Computed values

Au2ZnSnTe4 (gold zinc tin telluride) (I-42m, no. 121) (at the lattice parameters of Ag2ZnSnTe4) was studied in PBEsol+D3(BJ), where its density of states within about 0.2 eV of the Fermi level equals 0.221 states/eV per atom. Within r²SCAN+rVV10, NbPd2P2 (P-3m1) is found to have a density of states within about 0.2 eV of the Fermi level of 0.524 states/eV per atom. Within r²SCAN+rVV10, CoAgP (F-43m) is found to have a density of states within about 0.2 eV of the Fermi level of 0.440 states/eV per atom, a mean Fermi velocity of 6.236 10⁵ m/s, a spin polarisation near the Fermi level of -2.47 % and a largest spin moment on one atom of 1.618 μB. Within DFT (LDA), L21 AlFeCo$_2$ (-2% (001) biaxial strain) is found to have a density of states within about 0.2 eV of the Fermi level of 0.609 states/eV per atom, a mean Fermi velocity of 3.234 10⁵ m/s, a spin polarisation near the Fermi level of -27.15 %, a largest spin moment on one atom of 2.525 μB, an energy relative to the unstrained cell of 8.043 meV/atom and a mean in-plane stress, positive in tension of -5.442 GPa. Experiment gives CoFe0.5Al0.5 (Pm-3m) an ordered moment of 2.68 μB (film, 10 nm, for Fe, 300 K, XMCD sum rules). Within rVV10, TiWSe2Te2 (P-6m2) is found to have a density of states within about 0.2 eV of the Fermi level of 0.412 states/eV per atom. Within rev-vdW-DF2, Au$_2$SrGe$_2$ (I4/mmm) is found to have a density of states within about 0.2 eV of the Fermi level of 0.490 states/eV per atom. SrCaBr2 (R-3m) (+3% uniaxial strain along [1-100]) was studied in hybrid DFT (HSE06), where its density of states within about 0.2 eV of the Fermi level equals 0.305 states/eV per atom, its mean Fermi velocity equals 4.672 10⁵ m/s, its energy relative to the unstrained cell equals 2.103 meV/atom and its uniaxial stress, positive in tension equals 0.526 GPa. TaGeSi (I4mm) was studied in DFT (LDA), where its density of states within about 0.2 eV of the Fermi level equals 0.273 states/eV per atom and its mean Fermi velocity equals 7.756 10⁵ m/s. LiCuC2 (P4/mmm) was studied in r²SCAN+SOC, where its density of states within about 0.2 eV of the Fermi level equals 0.032 states/eV per atom. Nb2P4TaW (Fmm2, no. 42) was studied in DFT (LDA), where its density of states within about 0.2 eV of the Fermi level equals 0.311 states/eV per atom. Within DFT (LDA), Ga$_2$CuNiCo (P3m1) is found to have a density of states within about 0.2 eV of the Fermi level of 0.596 states/eV per atom. Si$_5$C (P3m1) (under 4 GPa) was studied in SCAN+rVV10, where its density of states within about 0.2 eV of the Fermi level equals 0.088 states/eV per atom. NiPtSi (P3m1) (uniaxial [1-100] strain of +1.2%) was studied in hybrid DFT (HSE06), where its density of states within about 0.2 eV of the Fermi level equals 0.294 states/eV per atom, its energy relative to the unstrained cell equals 1.084 meV/atom and its uniaxial stress, positive in tension equals 1.940 GPa. Within MS-PBEl, AlMo (Pmma) is found to have a density of states within about 0.2 eV of the Fermi level of 0.574 states/eV per atom and a mean Fermi velocity of 5.036 10⁵ m/s. Zr2Co2NiPd (C2/m) was studied in optB86b-vdW, where its density of states within about 0.2 eV of the Fermi level equals 1.173 states/eV per atom. Ti$_4$N (Pm-3m) was studied in r²SCAN+SOC, where its density of states within about 0.2 eV of the Fermi level equals 0.923 states/eV per atom.